Calculations on CoNiO3 [R-3] with PBEsol yield a V/N of 8.6 Å³/atom.

Calculations on PtS2Se4Zr2 [P3m1] with rev-vdW-DF2 yield a V/N of 22.8 Å³/atom.

Calculations on Co3GeHf3Si2 [P-6] with PET-OMat-S (machine-learned potential) yield a V/N of 14.7 Å³/atom.

With rigid-ion Morse (force field), we obtain for monoclinic zirconium oxide (-1.5% strain applied along the [001] axis) a V/N of 11.7 Å³/atom. Experiment gives unstrained ZrO2 (P21/c) a volume of 11.74 Å³/atom (diffraction).

Calculations on IrO6Ru2 [P-3m1] (under biaxial strain of -1.6% in the (0001) plane) with PBEsol yield a V/N of 9.2 Å³/atom.

Calculations on monoclinic AgCNS (under biaxial strain of -1.5% in the (100) plane) with r2SCAN yield a V/N of 17.7 Å³/atom. Experiment gives unstrained AgCNS (C2/c) a volume of 17.71 Å³/atom (diffraction).

With r2SCAN, we obtain for Mo3Ti [R-3m] a V/N of 15.7 Å³/atom.

Calculations on pyrochlore indium pyrosilicate with PET-OMAD-S (machine-learned potential) yield a V/N of 9.6 Å³/atom. Measurements on In2Si2O7 (C2/m) find a volume of 11.89 Å³/atom (300 K, diffraction).

With r2SCAN, we obtain for Au4SnSb [P4mm] a V/N of 20.8 Å³/atom.

With r2SCAN, we obtain for BiInSn [Pnma] a V/N of 29.4 Å³/atom.

Calculations on K2LaO6Ru [Fm-3m] with SCAN yield a V/N of 15.2 Å³/atom.

Calculations on Nb6PbS16 [Amm2] (1 GPa) with PBEsol yield a V/N of 21.7 Å³/atom.

Calculations on scheelite-type scandium orthovanadate [I4_1/a] (under biaxial strain of +1% in the (001) plane) with PBEsol yield a V/N of 10.4 Å³/atom. Measurements on unstrained ScVO4 (I41/amd) find a volume of 11.72 Å³/atom (diffraction).

With r2SCAN, we obtain for Hf3N4Sc2 [P-3m1] a V/N of 12.8 Å³/atom.

Calculations on CuHfZr2 [P4/mmm] with MS-PBEl yield a V/N of 19.8 Å³/atom.

Calculations on AgI6Na [P-1] with PBEsol+U yield a V/N of 41.0 Å³/atom.

With LDA, we obtain for krypton [P6_3/mmc] (0.5 GPa) a V/N of 35.5 Å³/atom.

Calculations on SbS [P-3m1] with LDA yield a V/N of 23.9 Å³/atom.

Calculations on PbSnV6 [Pm-3] with HISS yield a V/N of 14.9 Å³/atom.

With HSE06, we obtain for cubic strontium tin oxide [Pm-3m] (under biaxial strain of -1.5% in the (111) plane) a V/N of 13.1 Å³/atom. When unstrained SrSnO3 (Pnma) is measured, the volume is 13.13 Å³/atom (diffraction).

With r2SCAN+rVV10, we obtain for HfS2Se2Sn [Cm] a V/N of 24.6 Å³/atom.

With PBEsol, we obtain for InRh3Zn2 [P4/mmm] a V/N of 14.1 Å³/atom.

Calculations on B5P2AsSb2 [P1] (P1 order with 56% unlike pairs) with r2SCAN yield a V/N of 14.4 Å³/atom.

With r2SCAN, we obtain for trirutile-type Bi2MgO6 (under biaxial strain of -1% in the (001) plane) a V/N of 12.6 Å³/atom.